According to DFT-PBEsol, a 2D slab of FeCoO4 has a density of states within about 0.2 eV of the Fermi level of 0.597 states/eV per atom, a spin polarisation near the Fermi level of -90.62 % and a largest spin moment on one atom of 1.993 μB.

According to LAK, Ga6AlSb7 (Imm2) (at 1.5 GPa) has a hole mass (harmonic mean over directions) of 0.080 m_e.

According to DFT-PBE, Sr2HfMnO6 (P4/mmm) (remark: not the ground state; doubtful) has a density of states within about 0.2 eV of the Fermi level of 0.160 states/eV per atom and a spin polarisation near the Fermi level of 61.03 %.

According to DFT-PBEsol, Ni2PtPd (C2/m) (-3% biaxial strain in the (001) plane) has a net magnetic moment of 0.50 μB/atom.

As measured, CdCl2 (R-3m) has a band gap of 6.4 eV (single crystal, near-normal-incidence reflectance). According to GW (G0W0@PBEsol), CdCl2 (R-3m) has a computed band gap of 5.26 eV.

At the DFT-r2SCAN level, Na2Au2PbGe (Cm) shows a density of states within about 0.2 eV of the Fermi level of 0.269 states/eV per atom.

According to vdW-DF, In2AsN (P-4m2) (-1% biaxial strain in the (001) plane) has a mean Fermi velocity of 2.895 10⁵ m/s, an energy relative to the unstrained cell of 1.301 meV/atom and a mean in-plane stress, positive in tension of -0.790 GPa.

At the revPBE level, Pb3HfZrTiO9 (P3m1) (+2% biaxial strain in the (0001) plane) shows a volume of 14.7 Å³/atom.

According to PET-MAD-S 1.6 (machine-learned potential), SiSn (Pmma) (-1.5% biaxial strain in the (001) plane) (remark: without LO-TO splitting) has a highest zone-center phonon frequency of 445 cm-1.

At the DFT-r2SCAN level, YRu3Si2 (P6/mmm) (on the lattice of YRu3Al2) shows a net magnetic moment of 0.20 μB/atom.

At the WC level, Cu2GaAlSe4 (I-4) (remark: doubtful: it includes the strain energy of another functional's geometry) shows a formation energy of -0.54 eV/atom.

At the DFT-r2SCAN level, Ta6CN5 (P2/m) shows a mean distance from the Ta site to its 6 nearest neighbours of 2.212 Å.

At the SevenNet-l3i5 (machine-learned potential) level, LiNa2CuSe2 (P-6m2) (+1% biaxial strain in the (0001) plane) shows an energy relative to the unstrained cell of 1.409 meV/atom and a mean in-plane stress, positive in tension of 1.083 GPa.

According to DFT-PBEsol, RuRh (C2) (-1% biaxial strain in the (010) plane) has a volume of 13.3 Å³/atom.

At the DFT-PBEsol level, BaTaTe3 (P63/mmc) (at 4.5 GPa) shows a computed band gap of 0.00 eV.

According to DFT-PBE, LuAlN2 (P4/mmm) has a volume of 11.3 Å³/atom.

When unstrained Cs2TeCl6 (Fm-3m) is measured, the optical gap is 2.51 eV (powder, optical absorption edge). According to HSE06@PBE, vacancy-ordered double perovskite Cs2TeCl6 (Fm-3m) (-0.5% uniaxial strain along [110]) has a computed band gap of 3.41 eV.

At the DFT-PBEsol level, BAlSb2 (P-4m2) (+2.4% uniaxial strain along [110]) (remark: without LO-TO splitting) shows a highest zone-center phonon frequency of 513 cm-1.

At the DFT-PBEsol level, Hf2Zr3O10 (R-3m) (+3% biaxial strain in the (0001) plane, other dimensions held) shows a mean distance to the nearest neighbour of 2.196 Å, a shortest distance from O to its first shell of neighbours of 2.174 Å and a longest distance from O to its first shell of neighbours of 2.245 Å.

At the DFT-PBEsol level, YB6 (Pm-3m) (remark: without LO-TO splitting) shows a highest zone-center phonon frequency of 1370 cm-1.

According to DFT-PBEsol, Sn2GeSiO8 (Cmmm) (-1.2% uniaxial strain along [001]) (remark: without LO-TO splitting) has a highest zone-center phonon frequency of 803 cm-1.

When LiBiO3 (Pccn) is measured, the optical gap is 1.63 eV (diffuse reflectance). According to rSCAN, LiBiO3 (R-3) has a computed smallest direct gap of 1.793 eV.

At the PET-MAD-S 1.6 (machine-learned potential) level, Ga2AlN3 (P3m1) (+1% biaxial strain in the (0001) plane) shows a lowest optical phonon at the zone centre (negative if imaginary) of 128.6 cm⁻¹.

According to DFT-PBE, SnSi2O6 (C222) (at 4 GPa) has a mean electron effective mass of 0.63 m_e.